Within r2SCAN with independent particles and HSE06's gap, at 589 nm, CaWO4 [I41/a] (on the r2SCAN structure) is found to have an index of refraction of 2.01 and an optical anisotropy Δn of 0.0458. Measurements on it find a refractive index of 1.92 (scheelite, at 589 nm, mean index) and a size of the birefringence of 0.016 (scheelite, single crystal, at 589 nm). Within r2SCAN+D3, α-boron suboxide is found to have a G (polycrystalline average) of 222 GPa, a Young's modulus of a randomly oriented polycrystal of 508 GPa, an effective isotropic Poisson ratio of 0.147, a C11 of 623 GPa, a C12 of 129 GPa and a C13 of 48.7 GPa. As measured, it has a shear modulus of 206 GPa (polycrystal) and a Young's modulus of 484 GPa (polycrystal, 99% dense, pulse-echo ultrasound). Within revTPSS, HoAu₂ [I4/mmm, No. 139] is found to have a unit-cell parameter a of 3.658 angstrom and a lattice parameter c of 8.939 angstrom. When HoAu2 (I4/mmm) is measured, a = 3.677, c = 8.942 Å (diffraction). Within r2SCAN+rVV10, KIn(TeO₃)₂ [Pnma, No. 62] is found to have an average volume per atom of 15.6 Å³ per atom. Experimentally, it has a volume of 16.01 Å³/atom (298 K, diffraction). Within RPBE, Ruddlesden-Popper strontium orthotitanate [I4/mmm, No. 139] is found to have a calculated Eg (direct) of 2.16 eV. Within r2SCAN+D3, orthorhombic bismuth niobate is found to have a calculated E_gap of 3.47 eV. Measurements on it find an optical gap of 3.08 eV (at an unstated temperature, by diffuse reflectance, on a polycrystal). La₃CuO₂S₃ [Pnma, No. 62] was studied in vdW-DF2, where its average volume per atom equals 21.0 Å³ per atom. Experiment gives La3CuO2S3 (Pnma) a volume of 19.20 Å³/atom (diffraction). Ca3WO6 [P21/c] was studied in revPBE+D3, where its enthalpy of formation equals -2.83 eV/atom. Experimentally, it has a formation enthalpy of -2930.5 kJ/mol, or -3.0372 eV/atom (298 K).